The (010) surface of C54 TiGe2 (Fddd) was studied in r²SCAN, where its surface energy equals 1.31 J/m2. Within vdW-DF-cx, hexagonal SrCu (P6_3/mmc) is found to have a formation energy of -0.09 eV/atom. orthorhombic NbCuAl (Amm2) was studied in r²SCAN, where its magnetic moment equals 0.00 μB/atom. Within r2SCAN+rVV10, hexagonal Gd2O2S (P-3m1) is found to have a shear modulus of 67 GPa and a Young's modulus of 171 GPa. tetragonal ordered Mg0.5Hg0.5SiAs2 (I-4) was studied in r²SCAN, where its bulk modulus equals 67 GPa. Within r²SCAN, cubic CoS (F-43m) is found to have a volume of 17.7 Å³/atom. When CoS (P63/mmc) is measured, the volume is 12.66 Å³/atom (diffraction). the rhombohedral CdGa4Sb4Se (01-120) surface (R3m) was studied in r2SCAN+rVV10, where its semilocal electron affinity equals 4.26 eV and its semilocal ionisation energy equals 4.72 eV. tetragonal ordered GaSb0.5As0.5 (I-42d) was studied in DD-r2SCANH with spin-orbit coupling, where its calculated band gap equals 0.88 eV. Experimentally, GaSb0.5As0.5 (alloy, F-43m) has a band gap of 0.81 eV. Within r²SCAN, the scheelite-type CaMoO4 (0 0 1) surface is found to have a semilocal electron affinity of 3.99 eV and a semilocal ionisation energy of 7.79 eV. Within r2SCANh, monoclinic ordered Cu2Hg0.125Zn0.875SiS4 (Cm) is found to have a calculated band gap with spin-orbit coupling of 2.29 eV, a density of 4.19 g/cm³ and an energy above competing phases of 4 meV/atom. A vanadium atom occupying a hafnium lattice site in trigonal Hf2(CN2)N2 (P-3m1) was studied in r2SCAN, against HSE06's band edges, where its defect's donor level, below the conduction-band bottom equals 1.41 eV, its defect's acceptor level, above the valence-band top equals 2.38 eV, its defect's deepest level, from the nearer band edge equals 1.41 eV, its peak of the defect's emission equals 1.29 eV and its defect's classical barrier to capture equals 0.50 eV. Within HSE, triclinic CaHf7O15 (P1) is found to have a calculated least direct gap of 5.86 eV. the rhombohedral AgIrS2 (0001) surface (R-3m) was studied in r²SCAN (remark: may be polar), where its surface energy equals 1.04 J/m2. the cubic Ti4C3N (1 0 0) surface (Pm-3m) was studied in r²SCAN, where its adsorption energy of whole H2O in r2SCAN equals -0.58 eV. Within r2SCAN+rVV10, monoclinic Bi7Ge8TaTe20 (Cm) is found to have a volume of 30.9 Å³/atom. orthorhombic RuW23N48 (C222) was studied in HSE, where its calculated band gap equals 0.94 eV. Zn2Ti3O8 (P63mc) was studied in r²SCAN, where its magnetic moment equals 0.00 μB/atom. triclinic ZrZn15Sn16Sb16P16 (P1) was studied in r2SCAN+rVV10, where its volume equals 26.6 Å³/atom. monoclinic CdGa2Se2S2 (C2) was studied in HSE, where its calculated band gap equals 2.74 eV. Experimentally, CdGa2Se2S2 (phase not stated) has a band gap of 2.67 eV (300 K, direct, absorption). Within r²SCAN, the cubic Ba2Zr2Si3O12 (1 0 0) surface (P2_13) is found to have a surface energy of 1.34 J/m2. Within r2SCAN+rVV10, Na3AsS4 (I-43m) (no spin) is found to have a density of 2.65 g/cm³ and a cohesive energy of 3.27 eV/atom. GaAlTe3 (Cc) was studied in r2SCAN+rVV10, where its formation energy equals -0.45 eV/atom. Ta2CoSi2 (C2/m) was studied in LDA, where its mean energy of a set of vacancies equals 1.54 eV. Within r²SCAN, monoclinic AgNbO3 (C2/m) is found to have a calculated band gap of 2.15 eV. Measurements on AgNbO3 (phase not stated) find a band gap of 2.86 eV. Within HSE, monoclinic Ni2V4O9 (Cc) is found to have a volume of 9.8 Å³/atom. Within r2SCANh, triclinic PbCd16Be7O24 (P1) (non-spin-polarized) is found to have a calculated band gap of 1.13 eV. cubic BeO (Fm-3m) was studied in HSE, where its magnetic moment equals 0.00 μB/atom. Within GGA-PBEsol, L21 Ni2TiSn is found to have a magnetic moment of 0.00 μB/atom. cubic LaGaO3 (Pm-3m) was studied in r²SCAN, where its formation energy equals -2.93 eV/atom. tetragonal Ti3PdO (I4/mcm) was studied in r²SCAN, where its volume equals 13.7 Å³/atom. monoclinic La2ZnSnO6 (P2_1/c) was studied in r²SCAN, where its calculated band gap equals 3.66 eV. Within r²SCAN, trigonal Ca5Ta4O15 (P-3c1) is found to have a calculated band gap of 4.22 eV.